## hexagonal graphite (C), -1.2% biaxial strain in the (0001) plane
rev-vdW-DF2 results
C11: 1149 GPa
C12: 239.2 GPa
C13: 3.53 GPa
C33: 43.58 GPa
C44: -2.61 GPa
ΔE vs. the undeformed cell: 10.78 meV/atom
measured: unstrained C (graphite, P63/mmc): C11 1060 GPa (298 K, highly ordered pyrolytic graphite, in air), C12 180 GPa (single crystal, 293 K), C13 0 GPa (single crystal, inelastic x-ray scattering), C33 36.5 GPa (298 K, highly ordered pyrolytic graphite, in air), C44 3.9 GPa (single crystal, basal-plane shear modulus)

## cubic AgCuAl2 in Fm-3m
PET-OMat-S (machine-learned potential) results
remark: doubtful: the cell is unstable against strain in DFT
C11: 84.33 GPa
C12: 107.3 GPa
C44: 17.78 GPa

## tetragonal NbMoRhAl in P4mm
PBEsol results
remark: doubtful: the cell is unstable against strain in DFT
C11: 245.2 GPa
C12: 212.7 GPa
C13: 162.6 GPa
C33: 317.1 GPa
C44: -97.69 GPa

## ε-TiH2 in I4/mmm
PET-OMAD-S (machine-learned potential) results
C11: 182.8 GPa
C12: 100.5 GPa
C13: 134.5 GPa
C33: 123.1 GPa
C44: 26.50 GPa

## tetragonal CdPbS2 in P-4m2
PBEsol results
remark: doubtful: the cell is unstable against strain in DFT
C11: 60.15 GPa
C12: 35.39 GPa
C13: 46.01 GPa
C33: 62.09 GPa
C44: -24.37 GPa

## LaIn in Pm-3m, on the lattice of YIn
PET-OMAD-S (machine-learned potential) results
C11: 70.63 GPa
C12: 101.7 GPa
C44: 50.92 GPa

## trigonal AgCuAl3 in P3m1
EAM (force field) results
C11: 55.99 GPa
C12: 94.13 GPa
C13: 60.79 GPa
C33: 118.3 GPa
C44: 5.51 GPa

## tetragonal CoAl3 in P4/mmm
PET-OMat-S (machine-learned potential) results
C11: 221.4 GPa
C12: 83.70 GPa
C13: 27.14 GPa
C33: 156.7 GPa
C44: -19.69 GPa

## cubic TaMo3 in Pm-3m
PBEsol results
remark: doubtful: the cell is unstable against strain in DFT
C11: -36.26 GPa
C12: 379.9 GPa
C44: -160.9 GPa